With DFT-PBEsol, we obtain for the v(In)⁰ defect in hexagonal ordered InGa₀.₅Al₀.₅O₃ (P-6m2) (periodic cell with 30 atoms) a mean outward shift of the defect site's first shell of neighbours of 0.249 Å and a largest shift of a host atom of 0.266 Å.
With DFT-PBEsol, we obtain for the v(Mn)⁰ defect in TiMnO₃-II (periodic cell with 40 atoms) a mean outward shift of the defect site's first shell of neighbours of 0.142 Å and a largest shift of a host atom of 0.214 Å.
With PBE+D3(BJ), we obtain for orthorhombic LaSb₂ (Cmce) (remark: doubtful: it includes the strain energy of another functional's geometry) an energy of formation of -0.89 eV per atom. In the lab, it shows a formation enthalpy of -276 kJ/mol (300 K, direct-reaction isoperibol calorimetry).
With GFN1-xTB (tight binding), we obtain for hexagonal ordered W₀.₇₅Mo₀.₂₅Se₂ (P-6m2) a computed widest gap near the Fermi level of 1.100 eV and a computed gap between filled and empty levels of 1.100 eV.
With r2SCAN+D3(BJ), we obtain for a free-standing 2D crystal of monoclinic BiSbTe₃ (P2₁/m) (1 ML) a cleavage energy of 0.32 J/m².
Calculations on the (11-20) facet of hexagonal ordered Ta₀.₅Nb₀.₅C (P-6m2) (4.5 Å slab) with DFT-PBE yield a work function of 3.97 eV.
Calculations on monoclinic Bi₃SbTe₆ (Pm) with r2SCAN+D3(BJ) yield a mean electron mass of 0.12 electron masses.
With PBE+D3, we obtain for the (110) facet of InP (8.4 Å slab) an ionization potential of 5.24 eV. When it is measured, the ionisation energy is 5.85 eV ((110) face, photoemission).
Calculations on the (11-20) surface of RuIr (P-6m2) (8.2 Å film) with DFT-PBEsol yield a density of states within about 0.2 eV of the Fermi level of 1.563 states/eV per atom.
Calculations on a free-standing 2D crystal of rhombohedral Sb₂SeTe₂ (R3m) (1 ML) with PET-MAD-S 1.6+D3(BJ) (machine-learned potential) yield a cleavage energy of 0.38 J/m².
With DFT-PBE, we obtain for the (11-20) facet of hexagonal NaAuTe (P6₃/mmc) (9.4 Å slab) a computed smallest direct gap of 2.042 eV.
Calculations on the (11-20) facet of trigonal ordered Mg₀.₅Zn₀.₅Se (P3m1) (6.2 Å slab) with HSE06+D4 yield a computed smallest direct gap of 3.426 eV.
Calculations on the As(Nb)⁰ defect (site 1 of 2) in trigonal NbMoAs₂ (P-3m1) (periodic cell with 32 atoms) with DFT-PBE yield a density of states within about 0.4 eV of the Fermi level of 0.465 states/eV per atom.
Calculations on rhombohedral ordered CdAl₀.₅In₁.₅O₄ (R-3m) with DFT (LDA) yield an energy of mixing from CdIn2O4 and CdAl2O4 in the Fd-3m structure of 28.13 meV/atom.
With r2SCAN+rVV10, we obtain for the (111) surface of L12 Fe3Pd (Pm-3m) (8.5 Å film) a work function of 4.92 eV.
With DFT-PBE, we obtain for Zn2GeSiN4 (Pc) a mean distance from Si to its 4 nearest neighbours of 1.771 Å.